Calculations on Li2SbNbO6 (space group #148) (-1% uniaxial strain along [11-20]) with DFT-PBEsol yield an atomic volume of 10.4 A^3/atom.
With GW (G0W0@PBE), we obtain for SrLaAlO4 (space group I4mm) a theoretical Eg of 5.08 eV.
Calculations on Si2CGe (space group P3m1) (+1.5% uniaxial strain along [1-100]) with DFT-PBEsol yield a length of lattice vector a of 3.413 angstrom, a c of 17.98 angstrom, a ρ of 3.904 g/cm³, a mean nearest-neighbour distance of 2.052 angstrom, a shortest Si–X distance (X in the first shell) of 1.892 angstrom and a maximum distance from Si to its first-shell neighbors of 2.341 angstrom.
In experiments on ZnTe (F-43m), the band gap is 2.26 eV. Calculations on zinc telluride with HSE06@PBE yield a theoretical Eg of 1.90 eV.
With MACE-MPA-0 (machine-learned potential), we obtain for GaAlP2 (space group P3m1) (+1.5% uniaxial strain along [0001]) an atomic volume of 21.1 A^3/atom.
Calculations on Hf3Nb2O10 (space group #139) (-1.2% biaxial strain in the (001) plane) with DFT-PBEsol yield an atomic volume of 10.2 A^3/atom.
With DFT (LDA), we obtain for TaNbAsP (space group #44) (at 2.5 GPa) an atomic volume of 16.0 A^3/atom.
Calculations on 1T-NbSe2 (space group P-3m1) (-0.5% biaxial strain in the (0001) plane) with GFN1-xTB (tight binding) yield a wavenumber of the lowest-lying optical phonon at the Brillouin zone centre (negative if imaginary) of 104.9 cm⁻¹.
With DFT-PBE, we obtain for nickel disilicide (space group #164) a N(E) within ~0.2 eV of EF of 0.299 states/eV per atom.
Calculations on PtPdTe2Se2 (space group #156) (+3% uniaxial strain along [11-20]) with PET-MAD-S 1.6 (machine-learned potential) yield a strain energy Es of 5.762 meV per atom and a uniaxial stress σ (positive in tension) of 2.676 GPa.
Calculations on WMoSe2Te2 (space group #187) (-1.2% biaxial strain in the (0001) plane) with rev-vdW-DF2 yield a theoretical Eg of 0.59 eV.
With GFN1-xTB (tight binding), we obtain for PdNi3Si4 (space group #6) (+0.5% uniaxial strain along [100]) (remark: doubtful: it relaxed to a cell whose proportions differ from the given one's by over 8%) an atomic volume of 14.4 A^3/atom.
With DFT-PBEsol, we obtain for ScGaO3 (space group #161) a ρ of 5.087 g/cm³, a mean nearest-neighbour distance of 1.960 angstrom, a length of lattice vector a of 5.172 angstrom, a c of 13.75 angstrom and a ⟨dNN⟩ (Ga site, 6-fold coordination) of 2.022 angstrom.
Calculations on a sheet of In2TeSe with SCAN (remark: doubtful) yield an electron affinity (EA) of 4.34 eV.
With DFT-PBEsol, we obtain for Al2PBi (space group #166) a N(EF) of 0.407 states/eV per atom and an average Fermi velocity of 9.900 10⁵ m/s.
Calculations on WMoTe4 (space group #6) (+1% biaxial strain in the (001) plane) with DFT (LDA) yield a N(E) within ~0.4 eV of EF of 0.348 states/eV per atom.
Calculations on cubic strontium titanate (space group #221) (+2% uniaxial strain along [001]) with optB88-vdW yield a wavenumber of the lowest-lying optical phonon at the Brillouin zone centre (negative if imaginary) of -184.3 cm⁻¹.
With DFT-PBE, we obtain for SmSbTe (space group #129) (+3% biaxial strain in the (110) plane) a N(E) within ~0.2 eV of EF of 2.514 states/eV per atom, a spin polarisation in the vicinity of the Fermi level of 79.20 %, a highest spin magnetic moment among all atomic sites of 5.349 μ_B, a strain energy Es of 14.88 meV per atom and a mean in-plane stress (negative in compression) of 2.507 GPa.
Calculations on HfTiNbN3 (space group #156) with DFT-PBE (remark: doubtful: it includes the strain energy of another functional's geometry) yield a ΔHf of -1.68 eV/atom.
Calculations on TaMoS2Se2 (space group #156) (-2.25% biaxial strain in the (0001) plane) with DFT (LDA) yield a N(E) within ~0.2 eV of EF of 0.447 states/eV per atom.
Calculations on K4GeCS6 (space group #189) with RPBE yield a theoretical Eg of 1.56 eV.
Experiment gives HfTiO4 (Pbcn) a density of 7.21 g/cm³. Calculations on HfTiO4 (space group Pc) with DFT (LDA) yield a length of lattice vector a of 4.891 angstrom, a b-axis length of 4.907 angstrom, a c of 5.248 angstrom, a ρ of 7.712 g/cm³, a mean nearest-neighbour distance of 1.900 angstrom and a conventional unit cell angle β of 96.92 degrees.
Experimentally, TiO2 (anatase, I41/amd) has a hole mass of 0.8 m_e. Calculations on titanium dioxide (space group #180) with DFT-PBEsol (remark: doubtful) yield a hole conductivity effective mass (directional harmonic mean) of 1.691 mₑ.
With DFT-PBE, we obtain for rubidium trisulfide (space group #36) (+1% biaxial strain in the (100) plane) a hole conductivity effective mass (directional harmonic mean) of 3.417 mₑ, a strain energy Es of 0.410 meV per atom and a mean in-plane stress (negative in compression) of 0.209 GPa.